First-principles data

crystal & symmetry & case & theory & remark & result & lab value \\
\hline
alpha-CoV2O6 & C2/m & (201) surface & HSE06, as a correction to r2SCAN+rVV10 & - & ionisation energy calculated with HSE06 8.73 eV; HSE06 electron affinity of the most stable surface 5.73 eV & - \\
Li$_{8}$Ta$_{7}$MoO$_{24}$ & Cm, #8 & - & r2SCAN meta-GGA & the magnetic order is undecided & max. atomic moment 0.44 μ_B; saturation magnetic polarisation J$_{s}$ 0.03 T; energy advantage of parallel spin alignment over the best alternative arrangement 0.0 meV per magnetic atom & - \\
Sc$_{2}$Tc(001) surface & I4/mmm, #139 & - & r2SCAN meta-GGA & - & WF 3.0 eV & - \\
Mg$_{7}$NiMo$_{16}$O$_{32}$ & C2, #5 & - & r2SCAN+U & - & G-modulus 35 GPa; elastic modulus (E) 98 GPa & - \\
La2Rh3Sn5 & Ibam & - & r2SCAN+rVV10 & - & cell volume per atom 22 Å³/atom & volume 22.12 Å³/atom (diffraction) \\
GaAlTeO$_{6}$ & P4$_{2}$nm, #102 & - & r2SCAN+rVV10 & - & electron band mass 0.36 m_0 & - \\
Ba$_{3}$Co$_{10}$O$_{17}$(10-17) surface & R-3m, #166 & - & r2SCAN meta-GGA & - & surface energy per unit area 1.1 J/m² & - \\
α-tantalum hemicarbide(01-11) surface & P-3m1, #164 & - & DFT (PBEsol) & - & surface energy per unit area 2.8 J/m² & - \\